DFT results

compound & symmetry & system & functional & remark & calculated Eg [eV] & measured \\
\hline
GaAlO3 & R-3, #148 & (11-20) slab, 9.8 Å thick layer & HSE06@PBE & - & 4.07 & GaAlO3 (alloy, R-3c): band gap 6.45 eV (film, XPS energy-loss onset) \\
HfO2 & - & slab model of the (100) surface, around 7 angstroms thick, outermost oxygen swapped out for sulfur & TPSS & - & 0.00 & - \\
Bi3SbO4Br4 & - & two-dimensional (2D) nanosheet & LDA & - & 1.69 & - \\
zinc-blende GaP & F-43m & (110) surface, 11.7 Å film & WC & - & 1.18 & bulk GaP (sphalerite, F-43m): band gap 2.35 eV (298 K) \\
MgHg2 & I4/mmm, #139 & (110) slab, 13.8 Å thick layer & GGA-PBEsol & - & 0.00 & bulk MgHg2 (tI6 (MoSi2), I4/mmm): band gap 0 eV (a metal, no gap) \\
B20 CoSi & P213 & (001) surface, 8.8 Å film & GGA-PBEsol & - & 0.00 & - \\
Sr2MgWO6 & I4/m, #87 & (100) slab, 8.2 Å thick layer & GGA-PBEsol & - & 1.88 & bulk Sr2MgWO6 (I4/m): optical gap 3.6 eV (onset of absorption, approximate) \\
hexagonal close-packed Pt & - & - & GGA-PBE & - & 0.00 & Pt (Fm-3m): band gap 0 eV (a metal, no gap) \\
WTiO4 & I-4m2, #119 & (100) slab, 3.9 Å thick layer & LDA & - & 0.00 & - \\
MgPbO2 & P4/nmm & (100) surface, 8.0 Å film & vdW-DF-cx & - & 0.39 & - \\
antifluorite Be2B & Fm-3m, #225 & (111) slab, 15.8 Å thick layer & GGA-PBE & - & 0.00 & - \\
Hf2CoCuGe2 & R3m & (11-20) surface, 8.2 Å film & GGA-PBE & doubtful: the gap is so narrow that the bands may be crossed or inverted & 0.04 & - \\
CaMgGe & F-43m, #216 & (110) slab, 19.2 Å thick layer & HSE06@PBE & - & 1.14 & - \\
HfSiO4 & I41/amd & - & HSE06@PBE & - & 7.44 & HfSiO4 (amorphous): band gap 6.0 eV \\
Bi2O2Se & Fmmm & - & r²SCAN & - & 0.83 & - \\
Li2CO3 & P2_1/m, #11 & - & GGA-PBEsol & - & 4.88 & Li2CO3 (C2/c): optical gap 7.5 eV (roughly, between 7.1 and 7.6 eV by the onset's assumed shape, at 295 K, by reflection electron energy loss spectroscopy) \\
D022 TaPd3 & I4/mmm & - & GGA-PBE & - & 0.00 & - \\
BaAgAs & P6_3/mmc, #194 & (11-20) slab, 9.1 Å thick layer & HSE & - & 0.97 & - \\
Al2CO & Ima2, #46 & - & LDA & - & 0.00 & - \\
PtCu5 & C2/m, #12 & (100) slab, 12.9 Å thick layer & GGA-PBE & - & 0.00 & - \\
NaH & Fm-3m & - & GW (G₀W₀@PBEsol) & - & 5.97 & - \\
Zr3TiSe8 & - & two-dimensional (2D) nanosheet & HSE & - & 0.61 & - \\
Al5As4Sb & R3m & (11-20) surface, 6.1 Å film & HSE & doubtful: the step to a band edge, which was taken from another method's bands, may not hold here & 0.63 & - \\
KScBr4 & Cmmm & (010) surface, 15.9 Å film & HSE & - & 3.61 & - \\
ScInN2 & P4/mmm, #123 & (110) slab, 9.1 Å thick layer & rSCAN & - & 0.43 & - \\
keatite (SiO2) & P4_32_12, #96 & - & GGA-PBEsol & - & 5.56 & SiO2 (phase not stated): band gap 8.8 eV (approximate value) \\
ZnSiBi2 & R3m, #160 & - & r2SCAN+SOC & - & 0.00 & - \\
BP & - & slab model of the (110) surface, approximately 10 Å thick & LAK & - & 0.95 & - \\
α-LiAlO2 & R-3m & (11-20) surface, 4.2 Å film & GGA-PBEsol & - & 2.51 & - \\
B2 MnPd & Pm-3m, #221 & (110) slab, 13.0 Å thick layer & LDA (VWN) & not the ground state & 0.00 & bulk MnPd (P4/mmm): band gap 0 eV (metallic, no gap) \\
WMoO6 & Amm2, #38 & - & GGA-PBE & doubtful: the gap is so narrow that the bands may be crossed or inverted & 0.06 & - \\
KC & Immm, #71 & (100) slab, 4.7 Å thick layer & HSE03 & - & 3.44 & - \\